[DFT (LDA)] trigonal Pb2CdSe3 (P-3m1) (remark: without LO-TO splitting): highest zone-center phonon frequency = 157 cm-1
[DFT-PBEsol] orthorhombic Sr2HfS4 (Pbam), uniaxial strain ∥ [010]: -0.5% (remark: without LO-TO splitting): highest zone-center phonon frequency = 331 cm-1
[MACE-MPA-0 (machine-learned potential)] rhombohedral BaPt2Ni (R-3m) (remark: without LO-TO splitting): highest zone-center phonon frequency = 193 cm-1
[DFT-PBEsol] α-quartz SiO2 (P3221), +2% biaxial strain in the (0001) plane (remark: without LO-TO splitting): highest zone-center phonon frequency = 1140 cm-1; vs experiment: unstrained SiO2 (P3221): highest zone-centre phonon = 1157 cm⁻¹ (1.5 K, infrared reflectivity fit)
[HSE06+D3(BJ)] rhombohedral SnS2 (R-3m), biaxial ε_∥ = +0.8%, (0001) plane (remark: without LO-TO splitting): highest zone-center phonon frequency = 371 cm-1; vs experiment: unstrained SnS2 (P-3m1): highest zone-centre phonon = 339 cm⁻¹ (single crystal, room-temperature far-infrared reflectivity)
[DFT-HSE06] rhombohedral NaLi4NBr2 (R-3m) (remark: without LO-TO splitting): highest zone-center phonon frequency = 691 cm-1
[PET-OMat-S (machine-learned potential)] CaAuGe (P-6m2) (remark: without LO-TO splitting): highest zone-center phonon frequency = 188 cm-1
[HISS] monoclinic MgCu2SiSeTe3 (Cm), biaxial ε_∥ = +2.25%, (001) plane (remark: without LO-TO splitting): highest zone-center phonon frequency = 394 cm-1
[DFT-r2SCAN] Mn2AlB2 MAB phase (remark: without LO-TO splitting): highest zone-center phonon frequency = 920 cm-1
[MACE-MPA-0 (machine-learned potential)] tetragonal NbMo4Pt2Ru (P-4m2) (remark: without LO-TO splitting): highest zone-center phonon frequency = 195 cm-1
[DFT-r2SCAN] monoclinic Y4In3GaSe2 (Pm), uniaxial strain ∥ [010]: +0.8% (remark: without LO-TO splitting): highest zone-center phonon frequency = 226 cm-1
[DFT-HSE06] MgSm2Y (P4mm) (remark: without LO-TO splitting): highest zone-center phonon frequency = 199 cm-1
[DFT-r2SCAN] monoclinic Pb2Ti3O8 (C2/m) (remark: without LO-TO splitting): highest zone-center phonon frequency = 681 cm-1
[DFT-PBEsol] cubic HfZn7 (Fm-3m) (remark: without LO-TO splitting): highest zone-center phonon frequency = 209 cm-1
[r²SCAN+rVV10] trigonal MoV2S4Se2 (P-3m1) (remark: doubtful; without LO-TO splitting): highest zone-center phonon frequency = 394 cm-1
[DFT (LDA)] rhombohedral MoCl6 (R-3), under 8 GPa pressure (remark: without LO-TO splitting): highest zone-center phonon frequency = 432 cm-1
[DFT-PBEsol] trigonal In2Al2N3P (P3m1) (remark: without LO-TO splitting): highest zone-center phonon frequency = 724 cm-1
[MACE-MPA-0 (machine-learned potential)] Sc2GeO5 (Cmc21) (remark: without LO-TO splitting): highest zone-center phonon frequency = 814 cm-1
[DFT-PBEsol] rhombohedral ZnSiF6 (R-3) (remark: without LO-TO splitting): highest zone-center phonon frequency = 687 cm-1
[DFT-PBEsol] In4GaAsSb4 (R3m), at 6 GPa (remark: without LO-TO splitting): highest zone-center phonon frequency = 234 cm-1
[DFT-PBEsol] trigonal Hf2TiGeC4 (P3m1) (remark: without LO-TO splitting): highest zone-center phonon frequency = 749 cm-1
[DFT-r2SCAN] rhombohedral InAlPSb (R3m) (remark: without LO-TO splitting): highest zone-center phonon frequency = 335 cm-1
[DFT-HSE06] orthorhombic SrLaNaSSe2 (Cmcm) (remark: without LO-TO splitting): highest zone-center phonon frequency = 293 cm-1
[PBEsol+U] tetragonal GaVO4 (I-4) (remark: without LO-TO splitting): highest zone-center phonon frequency = 926 cm-1